Computed values

Task: estimate the WC result for Cu₂Al in I4₁/amd.
Answer: calculated energy gap 0.00 eV

Task: estimate the HSE06 result for MgCu₂SnSe₄(110) surface in Pmn2₁ (film 10.6 angstroms in thickness).
Answer: calculated energy gap 1.64 eV

Task: estimate the HSE06 result for Ba2SrV2O8 in R-3m.
Answer: calculated energy gap 5.45 eV

Q: What does HSE06 give for CaNi₂In₂ in I4/mmm?
A: The calculated energy gap is 0.00 eV.

Task: estimate the rMS-RPBEl result for a (010)-oriented film of Hf₂ZrIn₃ (approximately 13 Å in thickness, {110}-oriented with respect to the parent tetragonal axes).
Answer: calculated energy gap 0.00 eV

Q: What does HSE06 give for SrTaF₇(010) surface in P2₁/m (film 7.2 angstroms in thickness)?
A: The calculated energy gap is 8.06 eV.

Q: What does HSE06 give for HfZr5MnZn5 in Imm2?
A: The calculated energy gap is 0.00 eV.

Task: estimate the HSE06 result for Cu₂InSeS₂(010) surface in Cc (film 5.8 angstroms in thickness).
Answer: calculated energy gap 0.00 eV

Q: What does HSE06+D3 give for a sheet of BiSeBr in P63mc (2 layers)?
A: The calculated energy gap is 1.90 eV.
In experiments on bulk BiSeBr (Pnma), the optical gap is 1.54 eV (light polarised E perpendicular to c).

Task: estimate the HSE06 result for ordered Sn₀.₅Ge₀.₅(0001) surface in P6₃/mmc (H-passivated thin film, t = 7.1 Å).
Answer: calculated energy gap 0.67 eV

Task: estimate the HISS result for the (100) surface of BaS3 in Aea2 (13.7 Å film).
Answer: calculated energy gap 2.70 eV
Measurements on BaS3 (P-421m) find a band gap of 2.51 eV (nanostructure, diffuse reflectance).

Q: What does HSE06 give for the (010) surface of Ta2NbP in Cmcm (14.4 Å film)?
A: The calculated energy gap is 0.00 eV.

Q: What does PBEsol give for a (0001)-oriented film of IrZn₂Ge (~8 Å thick, indexed on the ordered crystal's axes, outermost Zn replaced by Hg)?
A: The calculated energy gap is 0.00 eV.

Task: estimate the r2SCAN result for AgSnMnTe₃(001) surface in P2₁/m (film 9.3 angstroms in thickness).
Answer: calculated energy gap 0.00 eV

Q: What does HSE06 give for GaAlSSe2 in Cc?
A: The calculated energy gap is 3.23 eV.

Q: What does N12 give for Ag₂CuAl₂ in Fmmm?
A: The calculated energy gap is 0.00 eV.